r2SCAN gives AuFeF6 (R-3, #148) (biaxially strained by +0.8% in the (10-10) plane) a largest on-site spin moment of 3.990 μ_B, an elastic strain energy of 0.337 meV/atom and an average in-plane stress (tensile positive) of 0.500 GPa.
HSEsol predicts that BeMn3Se4 (Cm) has a largest on-site spin moment of 4.444 μ_B.
MGGAC gives vanadium(IV) selenide (VSe2) (R3m, #160) a largest on-site spin moment of 1.164 μ_B.
r2SCAN gives MoKCs2Cl6 (Fm-3m, #225) a largest on-site spin moment of 2.269 μ_B.
r2SCAN0 gives CaMnTe2O8 (C2/m) a largest on-site spin moment of 2.749 μ_B.
HLE17 predicts that FeLiI4 (I-4, #82) (remark: not the ground state) has a largest on-site spin moment of 3.591 μ_B.
r2SCAN+rVV10 gives magnetite (ferrosoferric oxide) (Fd-3m, #227) (remark: doubtful: the run may have ended in a false, metastable or unconverged electronic or spin state) a largest on-site spin moment of 3.959 μ_B. Experimentally, Fe3O4 (Fd-3m) has an ordered moment of 3.82 μB (single crystal, for Fe, 298 K, A (tetrahedral) site, 1.2% Ti, room temperature uncertain).
HSE06+D3(BJ) gives RuNO2F6 (Cmmm, #65) (under 1.5 GPa pressure) a largest on-site spin moment of 1.877 μ_B.
r2SCAN gives nickel(II) stannate (NiSnO3) (R-3, #148) (-1.5% [11-20] uniaxial strain) a largest on-site spin moment of 1.689 μ_B, an elastic strain energy of 1.763 meV/atom and an axial stress under uniaxial loading (tensile positive) of -3.358 GPa.
HISS predicts that chromium(IV) oxide (CrO2) (Pa-3, #205) has a largest on-site spin moment of 2.592 μ_B.
MS-PBEl predicts that Mn2SrAs2 (I4/mmm, #139) (under 0.5 GPa pressure) has a largest on-site spin moment of 3.869 μ_B. In experiments on Mn2SrAs2 (trigonal CaAl2Si2-type, P-3m1) at ambient pressure, the ordered moment is 3.6 μB (for Mn, neutron diffraction).
DD-r2SCANH gives CrSbF6 (R-3, #148) a largest on-site spin moment of 2.617 μ_B.